DFT results

| formula | symmetry | case | theory | remark | result | experimental value |
|---|---|---|---|---|---|---|
| CsCl-type ZrRu | - | - | r2SCAN+D3 | - | E$_f$ -0.7 eV atom⁻¹ | formation enthalpy = -150 kJ/mol (calorimetry) |
| K$_2$EuGeSe$_5$ | P2$_1$/c, monoclinic | - | PBEsol | in its own antiferromagnetic order | magnetization M 0.0 μ_B/atom | - |
| galena (lead sulphide) | Fm$\bar{3}$m, cubic | at the r2SCAN+rVV10 geometry | evGW0 | - | calculated band-gap energy 0.9 eV | band gap = 0.42 eV (NaCl type, 300 K, direct) |
| Ruddlesden-Popper distrontium titanate | - | structure from r2SCAN relaxation | r2SCAN with independent particles and HSE06's gap | - | clamped-ion dielectric permittivity ε(∞) 4.21 | electronic permittivity = 4.5 (powder, infrared reflectivity fit) |
| half-Heusler titanium nickel stannide | F$\bar{4}$3m, cubic | - | LAK | - | c$_{33}$ 231 GPa; c$_{44}$ 76.1 GPa; c$_{66}$ 76.1 GPa | - |
| hexagonal ReB2 | P63/mmc | - | vdW-DF3-opt2 | - | E$_f$ -0.4 eV atom⁻¹ | - |
| Ba$_2$YInTe$_5$ | Cmc2$_1$, orthorhombic | at the r2SCAN+rVV10 geometry | evGW0 | - | calculated band-gap energy 1.9 eV | band gap = 1.36 eV (powder, diffuse reflectance) |
| strontium hafnium oxide | Pnma, orthorhombic | - | r2SCAN | - | E$_f$ -3.7 eV atom⁻¹ | formation enthalpy = -1784 kJ/mol (298 K, Kubaschewski's thermochemical tables) |